First-principles data

AgZnBi (space group C2/m) by HSE06 hybrid DFT (remark: without LO-TO splitting) -> top zone-centre optical mode 156 cm-1
Mn2NiGe (space group P4/mmm) by PET-OMat-S (machine-learned potential) (remark: without LO-TO splitting) -> top zone-centre optical mode 282 cm-1
In5P2As2Sb (space group C2) by MACE-MPA-0 (machine-learned potential) (remark: without LO-TO splitting) -> top zone-centre optical mode 305 cm-1
C2H3N (space group P2_1/c), 1.5 GPa by HSE06+D3(BJ) (remark: without LO-TO splitting) -> top zone-centre optical mode 3171 cm-1 [experimental value: C2H3N (P21/c) at ambient pressure: highest zone-centre phonon 3000 cm⁻¹ (81 K, infrared transmission)]